crystal & space group & case & measured & functional & remark & result \\
\hline
tetragonal HfSnSi2O8 & I-4m2, tetragonal & - & - & PBE & - & ρ 6.046 g/cm³; mean nearest-neighbour distance 1.724 angstrom; unit-cell edge length a 6.608 angstrom; cell parameter along the c axis 6.055 angstrom; average distance from the Sn site to its 8 nearest neighbors 2.214 angstrom \\
fluorite-type cobalt disilicide & - & -0.75% biaxial strain in the (110) plane & - & PBEsol & without LO-TO splitting & maximum zone-center phonon frequency (no LO-TO splitting) 355 1/cm \\
orthorhombic Ba2ZnS3 & Pnma, orthorhombic & -1.5% biaxial strain in the (001) plane, other dimensions held & unstrained Ba2ZnS3 (Pnma): band gap 3.18 eV (powder, optical absorption spectrum) & HSE06@PBE & - & computed minimum vertical band gap 2.980 eV \\
cubic perovskite rubidium lead triiodide & - & - & - & HSE06 & - & computed minimum vertical band gap 1.862 eV \\
WMoGeSi3 & Pm & +2% biaxial strain in the (001) plane & - & PBEsol & - & d_max from W to its first coordination shell 2.712 angstrom; (001) out-of-plane strain -0.719 % \\
orthorhombic PbTiO2Se & Pmm2, orthorhombic & - & - & PBEsol & - & enthalpy of formation -1.72 eV atom⁻¹ \\
orthorhombic YFe4Ge2 & Pnnm, orthorhombic & - & - & PBE & - & net magnetization 1.18 μ_B/atom \\
rhombohedral CaZrPd4Bi2 & R-3m, rhombohedral & at 2 GPa & - & PBE & - & density of states within about 0.2 eV of the Fermi energy 0.264 states/eV per atom \\
orthorhombic NbMo3Se8 & Pmm2, orthorhombic & -2.25% biaxial strain in the (001) plane & - & r²SCAN+D3(BJ) & - & d_max from Mo to its first coordination shell 2.539 angstrom; (001) out-of-plane strain 0.772 % \\
L10 NiCu & - & +4.5% biaxial strain in the (100) plane & - & PBE & doubtful & density of states within about 0.2 eV of the Fermi energy 1.237 states/eV per atom; half-trace of the in-plane stress tensor (compression negative) 11.78 GPa \\
Ba2ZrTiO6 & P4/mmm & +2.4% uniaxial strain along [110] & - & rigid-ion Morse (force field) & - & cell volume per atom 14.0 A^3/atom \\
Al6InN7 & R-3m & - & - & PET-OMat-S (machine-learned potential) & without LO-TO splitting & maximum zone-center phonon frequency (no LO-TO splitting) 785 1/cm \\